Computed values

## silylation channel of the gas-phase MoCl₅ + SiH₄ reaction leading to Mo(SiH₃)Cl₄ + HCl
transition-state theory with Eckart tunneling on PW6B95-D3(BJ)//ωB97X-D3(BJ) (ωB97X-V for some structures) results
remark: not checked against measurements
base-10 logarithm of the limiting high-pressure rate constant k_∞ in cm³ molecule⁻¹ s⁻¹ at 100 °C: -24.5
base-10 logarithm of the limiting high-pressure rate constant k_∞ in cm³ molecule⁻¹ s⁻¹ at 200 °C: -22.1
base-10 logarithm of the limiting high-pressure rate constant k_∞ in cm³ molecule⁻¹ s⁻¹ at 300 °C: -20.5
base-10 logarithm of the limiting high-pressure rate constant k_∞ in cm³ molecule⁻¹ s⁻¹ at 400 °C: -19.3

## FeAl6 (space group Cmcm), axes b < a < c
DFT-r2SCAN results
cell parameter a: 7.383 Å
cell parameter along the b axis: 6.407 Å
c lattice constant: 8.684 Å
observed: a = 7.437 Å (diffraction, on the paper's own axes)

## clean (1̄11) facet of m-ZrO₂, reaction Zr* + TaCl5(g) → [1 Ta in Zr's place, with 1 Cl adsorbed]* + ZrCl4(g) at a top Zr atom (originally bonded to 6 O), periodic surface cell, 1.33 nm² in area
rev-vdW-DF2//r2SCAN+rVV10 results
remark: not checked against measurements
energy of reaction for the conversion: -1.13 eV

## gas-phase reaction SnCl3(hmds) → SnCl3 + hmds, hmds: bis(trimethylsilyl)amido
PBE0-D3(BJ) results
reactant Sn-N distance to the leaving group: 1.992 Å
total WMBO to the leaving ligand: 0.85
compliance-based force constant of the bond that breaks: 310 N/m
Bader charge of the leaving ligand in the reactant: -0.43 e
electronic bond dissociation energy without fragment relaxation: 339 kJ/mol

## Si at the (11-22)[1-100] symmetric tilt grain boundary in hcp Ru, one solute atom per 0.95 nm²
DFT-r2SCAN results
remark: not checked against measurements; the host has moments that may be an artifact
E_seg^FS (substitutional site in bulk Ru → most stable site on either fracture surface, negative = bound): -1.66 eV

## 4H-SiC (space group P63mc), interstitial N, 4H polytype, charge 0, spin 1/2, about Cs symmetry, nucleus: Si with 1 N at 1.71 Å and 3 C at 1.84 to 1.91 Å, 2.52 Å from the atom with the most spin, mean of 2 alike
DFT-HSE06 results
net unpaired spin inside the atomic Voronoi polyhedron: 0.023 electrons
s contribution to the site's PAW-sphere spin magnetisation: 0.008 electrons
integrated p spin density inside the atomic PAW sphere: 0.009 electrons
d-projected spin magnetization within the atom's PAW sphere: 0.008 electrons

## breakup of the free negative ion MoO₂S⁻ into MoOS⁻ and O fragments
ωB97M-V//ωB97X-D3(BJ) results
remark: not checked against measurements; unsure, as CCSD(T) disagrees
ΔE_diss(0 K): 6.73 eV

## bare Mo(110) slab, reaction MoO2Cl2 → MoO2Cl* + Cl* at a full inhibitor layer of trichloro(propyl)silane (bound by Si(nPr)Cl3 → SiC3H7* + 3 Cl*; 2.0 per nm²), less one molecule per cell,, 1.54 nm² of surface per supercell
r2SCAN+rVV10 results
remark: an unconfirmed saddle; the inhibitors move aside, over an unknown barrier; the reference layer relaxed to a lower form
q_B(reacting Cl, TS) from Bader charge analysis: -0.58 e